Computed values

In the lab, CuP2 (P21/c) shows a volume of 16.14 Å³/atom (diffraction).
Q: What does r2SCAN-L give for CuP2 in P21/c?
A: The volume is 16 Å³/atom.

When Mo2N (I41/amd) is measured, the volume is 11.76 Å³/atom (diffraction).
Q: What does DFT-LDA give for beta-Mo2N?
A: The volume is 12 Å³/atom.

Measurements on CePO4 (P21/c) find a volume of 12.45 Å³/atom (diffraction).
Task: estimate the PBE+D3 result for monazite CePO4.
Answer: volume 13 Å³/atom

Experiment gives SnNiHf (F-43m) a volume of 18.77 Å³/atom (diffraction).
Q: What does DFT-LDA give for half-Heusler SnNiHf in F-43m?
A: The volume is 18 Å³/atom.

Experiment gives RuTi (Pm-3m) a volume of 14.47 Å³/atom (diffraction).
Task: estimate the DFT-LDA result for CsCl-type RuTi.
Answer: volume 14 Å³/atom

When MoCdTeO6 (P-421m) is measured, the volume is 14.07 Å³/atom (293 K, diffraction).
Task: estimate the vdW-DF3-opt2 result for MoCdTeO6 in P-421m.
Answer: volume 14 Å³/atom

Q: What does HSE06 hybrid DFT give for SrO2H2 in Pnma?
A: The volume is 12 Å³/atom.

Measurements on TiFe2O4 (Fd-3m) find a volume of 11.14 Å³/atom (diffraction).
Task: estimate the revPBE+D3 result for inverse spinel TiFe2O4 in Imma (remark: D3 may have made this false).
Answer: volume 11 Å³/atom

In experiments on BeO (P63mc), the volume is 6.90 Å³/atom (diffraction).
Task: estimate the r2SCAN+D4 result for wurtzite BeO in P63mc.
Answer: volume 7 Å³/atom

In experiments on VCl3 (R-3), the volume is 22.62 Å³/atom (diffraction).
Task: estimate the DFT-LDA result for VCl3 in R-3.
Answer: volume 20 Å³/atom

Measurements on La2O3 (Ia-3) find a volume of 18.62 Å³/atom (diffraction).
Q: What does r2SCANh give for cubic La2O3 in Ia-3?
A: The volume is 18 Å³/atom.

In experiments on CuBa2TeO6 (I4/m), the volume is 13.50 Å³/atom (diffraction).
Task: estimate the HSE06+D3 result for CuBa2TeO6 in C2/m.
Answer: volume 14 Å³/atom

In experiments on GaS (P63/mmc), the volume is 21.57 Å³/atom (diffraction).
Task: estimate the rev-vdW-DF2 result for β-GaS in P63/mmc.
Answer: volume 22 Å³/atom

When NaCaB5O6(OH)6·5H2O (P-1) is measured, the volume is 8.61 Å³/atom (diffraction).
Task: estimate the PBE0 result for NaCaB5O6(OH)6·5H2O in P-1.
Answer: volume 9 Å³/atom

When TiTe2 (P-3m1) is measured, the volume is 26.76 Å³/atom (diffraction).
Q: What does DFT (PBE) give for 1T-TiTe2 in P-3m1?
A: The volume is 28 Å³/atom.

Experimentally, Bi2SrO6 (P-31m) has a volume of 15.77 Å³/atom (diffraction).
Task: estimate the MS2 result for Bi2SrO6 in P-31m.
Answer: volume 16 Å³/atom

Experiment gives Cu3N (Pm-3m) a volume of 13.87 Å³/atom (diffraction).
Q: What does DFT (PBE) give for anti-ReO3 Cu3N?
A: The volume is 14 Å³/atom.

Experiment gives ScPrO3 (Pnma) a volume of 13.01 Å³/atom (298 K, diffraction).
Q: What does SCAN give for perovskite ScPrO3?
A: The volume is 13 Å³/atom.

Task: estimate the r2SCAN+D3 result for AlLa in Cmcm.
Answer: volume 26 Å³/atom

Q: What does optB86b-vdW give for Ir2S3 in Pbcn?
A: The volume is 16 Å³/atom.

As measured, SrGe2 (P-3m1) has a volume of 25.11 Å³/atom (diffraction).
Q: What does rVV10 give for EuGe2-type SrGe2?
A: The volume is 26 Å³/atom.

When WOF4 (C2/m) is measured, the volume is 14.86 Å³/atom (diffraction).
Q: What does vdW-DF3-opt2 give for WOF4 in P-1?
A: The volume is 14 Å³/atom.

Measurements on Nb2NiO6 (Pbcn) find a volume of 11.09 Å³/atom (diffraction).
Task: estimate the r2SCAN meta-GGA result for columbite Nb2NiO6.
Answer: volume 11 Å³/atom

Measurements on Co2Nb (Fd-3m) find a volume of 12.95 Å³/atom (diffraction).
Q: What does PET-OMATPES (a learned potential that was trained on r2SCAN), at its own relaxed structure and not DFT's give for cubic Laves phase Co2Nb?
A: The volume is 13 Å³/atom.

As measured, AsI3 (R-3) has a volume of 40.19 Å³/atom (diffraction).
Task: estimate the DFT (PBE) result for AsI3 in R-3 (remark: it relaxed far from the starting structure).
Answer: volume 44 Å³/atom

As measured, ZnBi2B2O7 (Pba2) has a volume of 12.13 Å³/atom (293 K, diffraction).
Q: What does AM05 give for ZnBi2B2O7 in Pba2?
A: The volume is 12 Å³/atom.

When LuB2 (P6/mmm) is measured, the volume is 11.26 Å³/atom (diffraction).
Task: estimate the vdW-DF3-opt2 result for AlB2-type LuB2.
Answer: volume 11 Å³/atom

Measurements on BiBa6B3S12 (P21/c) find a volume of 25.68 Å³/atom (293 K, diffraction).
Q: What does AM05 give for BiBa6B3S12 in P21/c?
A: The volume is 25 Å³/atom.

Task: estimate the r2SCAN+rVV10 result for θ-Al13Fe4 in C2/m.
Answer: volume 14 Å³/atom

Experimentally, Mn3Ta2O8 (I41/a) has a volume of 11.81 Å³/atom (100 K, diffraction).
Q: What does MS2 give for Mn3Ta2O8 in I41/a?
A: The volume is 12 Å³/atom.

Experimentally, Ta2Tl4S11 (P-1) has a volume of 25.74 Å³/atom (diffraction).
Q: What does DFT-LDA give for Ta2Tl4S11 in P-1?
A: The volume is 23 Å³/atom.

Experiment gives LaS (Fm-3m) a volume of 25.08 Å³/atom (diffraction).
Task: estimate the r2SCAN meta-GGA result for rock-salt LaS in Fm-3m.
Answer: volume 26 Å³/atom